Computed values

AgAuIn₂ in Fm3̄m was studied in r²SCAN, where its formation energy equals -0.03 eV per atom.

Within GGA-PBEsol, Pb3Se2Te in Imm2 (on the lattice of Hg3Se2Te) (remark: without LO-TO splitting) is found to have a highest zone-center phonon frequency of 165 cm⁻¹.

Within GGA-PBEsol, CdMg₂PbSe₆Zn₂ in Cm is found to have a mean electron effective mass of 0.26 electron masses.

Within r2SCAN+D3(BJ), InSnZn₆ in P6̄m2 is found to have a volume of 17.2 Å³ per atom.

Within GGA-PBEsol, Hg₂Mg₃O₆Zn in Pm is found to have a bulk modulus of 126 GPa.

Within DFT-LDA, Al₂Ga₂In₃P₇ in Imm2 (remark: doubtful: it includes the strain energy of another functional's geometry) is found to have an energy of mixing from Ga2Al5P7 and Ga2In5P7 in the Imm2 structure of 0.661 meV/atom.

Within r²SCAN, hexagonal Ga₂S₃ (under biaxial strain of -2% in the (0001) plane) is found to have a volume of 21.2 Å³ per atom. Experiment gives unstrained Ga2S3 (Cc) a volume of 21.34 Å³/atom (294 K, diffraction).

Bi2Se2Te in R3m was studied in r2SCAN+D3(BJ), where its density equals 7.579 g/cm³, its mean distance to the nearest neighbour equals 2.972 Å, its lattice constant a equals 4.222 Å, its lattice constant c equals 29.95 Å and its shortest distance from Bi to another atom equals 2.874 Å. In experiments on Bi2Se2Te (skippenite, R-3m), the density is 7.94 g/cm³ (calculated from X-ray cell).

Within rVV10, Sb₂TeZn in R3m is found to have an elastic constant C44 of 14.02 GPa and a Poisson's ratio (Hill average) of 0.287.

ordered Cd₀.₈Zn₀.₂Se₀.₂Te₀.₈ in I4̄m2 (under biaxial strain of -2.25% in the (001) plane) was studied in HSE (remark: without LO-TO splitting), where its highest zone-center phonon frequency equals 191 cm⁻¹.

Within GGA-PBEsol, rock-salt ScN in Fm-3m (+1.5% biaxial strain in the (110) plane) (remark: without LO-TO splitting) is found to have a highest zone-center phonon frequency of 298 cm⁻¹. Measurements on ScN (Fm-3m) find a highest zone-centre phonon of 340.7 cm⁻¹ (film, spectroscopic ellipsometry).

Ag₂Ta in Cmcm was studied in HSE, where its formation energy equals 0.47 eV per atom.

Within N12, ordered Sr₀.₅Ca₀.₅ScPO in Pm is found to have a calculated band gap of 1.55 eV.

ordered Hf₀.₅Zr₀.₅Ag₅ in I4/mmm was studied in SCAN+rVV10, where its density of states within about 0.4 eV of the Fermi level equals 0.488 states/eV per atom and its energy of mixing from ZrAg5 and HfAg5 in the P4/mmm structure equals -0.040 meV/atom.

CuHf₂Pd in Fm3̄m was studied in r²SCAN, where its lowest optical phonon at the zone centre (negative if imaginary) equals 69.88 cm⁻¹.

Within GGA-PBEsol, ordered SrRhGe₀.₅Si₀.₅ in P4mm is found to have a density of states within about 0.2 eV of the Fermi level of 0.552 states/eV per atom, a shear modulus (Hill average) of 31.11 GPa, a Young's modulus (Hill average) of 73.09 GPa, an elastic constant C11 of 130.9 GPa, an elastic constant C12 of 48.03 GPa and an elastic constant C13 of 20.46 GPa.

Within MACE-MPA-0 (machine-learned potential), ClH₂LuSe₂ in P2₁/m (remark: without LO-TO splitting) is found to have a highest zone-center phonon frequency of 2270 cm⁻¹.

CdGe₂P₄Si in Fmm2 was studied in GGA-PBEsol, where its formation energy equals -0.04 eV per atom.

Within GGA-PBEsol, CaF₄Pb in P4/mmm is found to have a volume of 15.2 Å³ per atom.

hexagonal Gd₂O₃ (under biaxial strain of -3.6% in the (101̄0) plane) was studied in rigid-ion Morse (force field), where its energy relative to the unstrained cell equals -5.705 meV/atom and its mean in-plane stress, positive in tension equals 0.742 GPa.

Within r²SCAN, AlBa₃In₃Pt₃Zn₂ in Cm (remark: doubtful) is found to have an energy of mixing from BaPtZnIn and BaPtAlIn in the R3m structure of -6.195 meV/atom.

Nb9Fe2Ru in C2/m was studied in PET-OMat-S (machine-learned potential), where its transverse speed of sound in a polycrystal equals 2.542 km/s and its elastic Debye temperature equals 333.8 K.

Within LMBJ, AsIn₆P₃Sb₂ in P1 is found to have a calculated smallest direct gap of 0.546 eV.

Within SCAN+rVV10, Br₂ClRh in C2/m is found to have a volume of 24.7 Å³ per atom.

Pb₃Se₄Sn in Cmmm was studied in r²SCAN, where its bulk modulus equals 52 GPa.

Within HSE, S₃SeSn₆Te₂ in Cm is found to have a formation energy of -0.32 eV per atom.

HgLi₂Se₄Si in I4̄2m was studied in r²SCAN, where its formation energy equals -0.84 eV per atom.

Within vdW-DF-cx, CuGaHg₂SSe₃ in Cm (remark: doubtful: it includes the strain energy of another functional's geometry) is found to have a formation energy of -0.30 eV per atom.

Within PET-OMAD-S (machine-learned potential), Pb3Ge4 in R-3m is found to have an elastic constant C44 of 14.64 GPa, a Poisson's ratio (Hill average) of 0.322, a longitudinal speed of sound in a polycrystal of 3.013 km/s, a transverse speed of sound in a polycrystal of 1.544 km/s and an elastic Debye temperature of 165.1 K.

In4NAs2Bi in I-4 was studied in SevenNet-l3i5 (machine-learned potential), where its lowest optical phonon at the zone centre (negative if imaginary) equals 43.80 cm⁻¹.

Mg₆O₈Ti in Fm3̄m was studied in LDA+U, where its hole mass (harmonic mean over directions) equals 1.981 m_e.

Within MACE-MPA-0 (machine-learned potential), AlCaNiSi₂ in I4̄m2 is found to have an elastic constant C44 of 65.40 GPa, a Poisson's ratio (Hill average) of 0.257, a longitudinal speed of sound in a polycrystal of 7.178 km/s, a transverse speed of sound in a polycrystal of 4.105 km/s and an elastic Debye temperature of 532.7 K.